Calculated properties

formula  symmetry  case  functional  remark  result  lab value
TlScSe2  R-3m, no. 166  -  PET-OMat-S (machine-learned potential)  -  polycrystalline shear modulus in the Voigt-Reuss-Hill approximation 24.05 GPa; VRH-averaged elastic modulus E 60.75 GPa; elastic stiffness coefficient c11 75.12 GPa; elastic stiffness coefficient c12 22.62 GPa; elastic stiffness coefficient c13 27.77 GPa; elastic stiffness coefficient c33 78.63 GPa  -
InSbF6  C2/m, no. 12  -  PBEsol  doubtful  average electron effective mass 0.54 m_0  -
Al2LiAgTe4  I-4, no. 82  -  AM05  -  average electron effective mass 0.17 m_0  -
C4HN5  P2_1/c, no. 14  pressure: 6 GPa  r2SCAN+D3(BJ)  -  maximum distance from C to its first-shell neighbors 1.408 Å; volume strain ε_V -19.14 %  -
WTa2SiC4  P3m1, no. 156  +0.75% biaxial strain parallel to (0001)  r2SCAN  -  electronic density of states near the Fermi level (within about 0.2 eV) 0.463 states/eV per atom; energy relative to the unstrained structure 1.502 meV per atom; mean in-plane stress σ_∥ (positive = tensile) 2.446 GPa  -
Ru7Co  Fm-3m, no. 225  -  HSE06  -  electronic density of states near the Fermi level (within about 0.2 eV) 0.675 states/eV per atom  -
Ga2TeSe2  P1  +1.2% biaxial strain in the (001) plane  r2SCAN  -  V/N 28.2 A^3/atom  unstrained Ga2TeSe2 (I41md): volume 28.26 Å³/atom (diffraction)
CuFeAg2P2O8  P-4, no. 81  uniaxial strain ε = +1.5% along [001]  PBEsol  -  V/N 13.2 A^3/atom  -
Al2Ga3N4P  Cm, no. 8  -  PBEsol  -  average electron effective mass 0.19 m_0  -
CaSb2O4  I4/mmm  -  r2SCAN  -  ρ 5.452 g/cm^3; nearest-neighbor distance averaged over all atoms 2.119 Å; a 3.247 Å; unit-cell parameter c 20.09 Å; average distance from the Sb site to its 6 nearest neighbors 2.397 Å  -
ZnYAsO  P4/nmm, no. 129  -  PBEsol  -  theoretical band gap 1.16 eV  band gap 1.9 eV (optical)
TaCo6Ti5  Cmmm  on the lattice of TaCo6Al5  r2SCAN  -  nearest-neighbor distance averaged over all atoms 2.464 Å; average distance from the Ti site to the atoms in its nearest-neighbour shell 2.576 Å  -